DFT results

- WMo2S2Se4 (#8), two-dimensional (2D) nanosheet, 2L: HSE06@PBE computed band gap 1.72 eV
- w-boron nitride(10-10) surface, 11.0 Å thick film: PBE computed band gap 3.84 eV; vs measured: bulk BN (hexagonal, P63/mmc): band gap 6.4 eV (approximate)
- Sc2AlN3 (Immm), (001) surface, 13.7 Å film: PBEsol computed band gap 0.57 eV
- Zr2N (#136): r2SCAN computed band gap 0.00 eV
- alpha-germanium(II) selenide (#62), two-dimensional (2D) nanosheet, 1-layer slab: HSE06@PBE computed band gap 1.62 eV; vs measured: GeSe (Pnma): band gap 1.26 eV (nanostructure, 4 layers, diffuse reflectance)
- zinc-blende GeC (F-43m): PBE0 computed band gap 3.29 eV
- MgAl2H8 (P-3m1), sheet, 1 layer: LDA computed band gap 4.26 eV
- ordered GaTe0.25Se0.25S0.5, two-dimensional (2D) nanosheet: RPBE computed band gap 1.61 eV
- Bi3SbTe6 (#6), two-dimensional (2D) nanosheet, 3L: HSE06@PBE computed band gap 0.64 eV
- ordered In0.5Ga0.5N(010) surface (#26), 17.7 Å thick film: HSE06@PBE computed band gap 1.28 eV; vs measured: In0.5Ga0.5N (alloy, wurtzite, P63mc): band gap 1.75 eV (film, 295 K, optical absorption)
- marcasite-type FeSe2 (Pnnm), (010) surface, 14.5 Å film: r2SCAN (remark: doubtful) computed band gap 0.20 eV; vs measured: bulk FeSe2 (Pnnm): band gap 0.9 eV
- NiZnGa2 (#164): PBE computed band gap 0.00 eV
- SnGeSb4Te8 (C2/m), sheet, 2 layers: HSEsol computed band gap 0.56 eV
- NbWS4 (#6), two-dimensional (2D) nanosheet, 2L: rev-vdW-DF2 computed band gap 0.00 eV
- BeGeAs2(11-20) surface (#160), 7.6 Å thick film: LDA computed band gap 0.18 eV
- Ni4InSb(11-20) surface (#187), 6.3 Å thick film: LDA computed band gap 0.00 eV
- ordered Mg0.5Zn0.5Te(11-20) surface (#156), 4.4 Å thick film: HSE06@PBE computed band gap 3.61 eV
- CuPt-ordered Ga0.5Al0.5As(11-20) surface, 8.0 Å thick film: HSE06@PBE computed band gap 1.67 eV
- 9R-ZnS (R3m): HSE06 computed band gap 3.31 eV; vs measured: ZnS (phase not stated): band gap 3.6 eV (300 K)
- ZrSn2S6 (#12), two-dimensional (2D) nanosheet, 1-layer slab: HSE06@PBE computed band gap 1.94 eV
- Cu3Au-type MnZn3(111) surface, 6.6 Å thick film: PBE (remark: not the ground state) computed band gap 0.00 eV
- MgZnO2 (P4/mmm): HSE06@PBE computed band gap 3.26 eV; vs measured: Mg0.5Zn0.5O (alloy): band gap 4.5 eV (film)
- gallium mononitride(10-10) surface, 8.4 Å thick film: revPBE+D3(BJ) computed band gap 1.58 eV; vs measured: bulk GaN (wurtzite, P63mc): band gap 3.4 eV (optical)
- Na2LiRh3O6(010) surface (#12), 4.7 Å thick film: r2SCAN+D3(BJ)-ATM computed band gap 0.00 eV
- KNaBi2Hf4O12 (Pmm2): PBE computed band gap 3.48 eV
- Ag2Se (Cmcm): RPBE computed band gap 0.54 eV; vs measured: Ag2Se (P212121): band gap 0.2 eV (polycrystal)
- YThN2 (#123): HSE06 computed band gap 0.00 eV
- InGa5As6 (#8): HSE06+D3(BJ) (remark: doubtful: the result may owe much to the strain of another method's geometry) computed band gap 0.74 eV
- ordered In0.5Al0.5As0.5Sb0.5 (#160): PBE (remark: doubtful: the gap is so narrow that the bands may be crossed or inverted) computed band gap 0.12 eV
- beta-tritin tetranitride(0001) surface, 8.6 Å thick film: PBEsol (remark: doubtful: the gap is so narrow that the bands may be crossed or inverted) computed band gap 0.05 eV; vs measured: bulk Sn3N4 (Fd-3m): band gap 1.6 eV (powder, soft X-ray absorption and emission spectroscopy)
- K2CdZnBi2 (P-6m2), (11-20) surface, 4.8 Å film: PBEsol computed band gap 1.02 eV
- CoCl2 (P-3m1), sheet, 1 layer: HSEsol computed band gap 3.82 eV; vs measured: CoCl2 (R-3m): band gap 3.9 eV (film, 1 layer, scanning tunnelling spectroscopy at low temperature)